crystal	symmetry	method	⟨m_h*⟩ [m_e]	lab value
wurtzite indium(III) phosphide	-	r2SCAN+rVV10, averaged at 300 K	0.70	InP (P63mc): hole mass 0.25 m_e (nanostructure, in the basal plane, magneto-photoluminescence up to 29 T)
CsTbS2	P63/mmc	r2SCAN, averaged at 300 K, over all directions	1.28	-